First-principles data

Task: estimate the r2SCAN meta-GGA result for cubic CaNiH3 [#221].
Answer: E_f -0.5 eV/atom

Q: What does DFT (PBE) give for D019 WIr3?
A: The total magnetic moment per atom is 0.0 μB per atom.

Task: estimate the PBEsol, Reuss's bound at 300 K result for orthorhombic CeRuC2 [#63].
Answer: PBEsol-calculated K_Reuss at 300 K 174 GPa

Q: What does r2SCAN meta-GGA give for antiperovskite Ce3SnN?
A: The mass density is 7.49 g/cc, the energy above the lowest-energy combination of other phases is -36 meV/atom, the cohesive energy (E_coh) is 5.11 eV/atom and the total density of states (TDOS) at EF is 1.15 per eV per atom.

Task: estimate the r²SCAN+D4 result for monoclinic scandium oxyiodide (ScOI) [#12].
Answer: cell volume per atom 23 Å3/atom

Q: What does r2SCAN meta-GGA give for KLiSe [P4/nmm]?
A: The cell volume per atom is 24 Å3/atom.
Measurements on KLiSe (P4/nmm) find a volume of 24.62 Å³/atom (diffraction).

Q: What does r²SCAN+rVV10 give for rhombohedral Sr2BiCl [#166]?
A: The E_f is -1.7 eV/atom.

Q: What does PBEsol, Reuss's bound at 300 K give for rock-salt SnSb [Fm-3m]?
A: The PBEsol-calculated K_Reuss at 300 K is 55 GPa.

Q: What does r2SCAN meta-GGA give for cubic KSF (remark: without LO-TO splitting)?
A: The highest optical phonon frequency at Γ is 733 cm^-1.
As measured, it has a highest zone-centre phonon of 722 cm⁻¹ (cubic, powder, infrared and INS).

Q: What does DFT (PBEsol) give for cubic niobium-three-tin?
A: The mass density is 9.08 g/cc and the total density of states (TDOS) at EF is 1.86 per eV per atom.
As measured, it has a density of 8.95 g/cm³ (Cr3Si type).

Task: estimate the phonons alone in PBEsol, at 300 K result for Re3Ni [P63/mmc].
Answer: electron mean free path at 300 K 14.5 nm

Task: estimate the HSE06 hybrid DFT result for monoclinic scandium oxide fluoride [#14].
Answer: calculated minimum direct energy gap 6.53 eV